ramsdellite-type titanium dioxide, 5 GPa
functional: SCAN+rVV10
cell volume per atom: 10.6 A^3/atom
measured: TiO2 (Pnma) at ambient pressure: volume = 11.43 Å³/atom (diffraction)

LiBSnO4 [I-4, No. 82]
functional: GGA-PBEsol
cell volume per atom: 11.1 A^3/atom

PdNiGe [P4/nmm]
functional: AM05
cell volume per atom: 13.3 A^3/atom

FeB-type HfSi [Pnma]
functional: HSE06
cell volume per atom: 17.0 A^3/atom
measured: volume = 16.97 Å³/atom (diffraction)

NiCu2In4 [R-3m], +3% biaxial strain in the (0001) plane
functional: GGA-PBEsol
cell volume per atom: 19.4 A^3/atom

ordered AlP0.75Sb0.25 [R3m, No. 160], +1.2% axial strain in the [0001] direction
functional: GGA-PBEsol
cell volume per atom: 22.6 A^3/atom

TiS2 (titanium disulfide) [P4_2/mnm, No. 136], 6 GPa
functional: HISS
cell volume per atom: 18.3 A^3/atom
measured: TiS2 (C2/m) at ambient pressure: volume = 39.12 Å³/atom (diffraction)

LiYSSe [R3m]
functional: TPSS
cell volume per atom: 21.4 A^3/atom

sodium copper gallium oxide NaCuGa2O4 [P-6m2, No. 187]
functional: mBEEF
cell volume per atom: 11.7 A^3/atom

Cd4ZnS2Se3 [Imm2, No. 44]
functional: PET-OMat-S (machine-learned potential)
cell volume per atom: 27.0 A^3/atom

AlBP2 [P3m1, No. 156], 2.5 GPa
functional: mBEEF
cell volume per atom: 15.5 A^3/atom

indium aluminum antimonide In2AlSb3 [P3m1, No. 156]
functional: LDA
cell volume per atom: 31.5 A^3/atom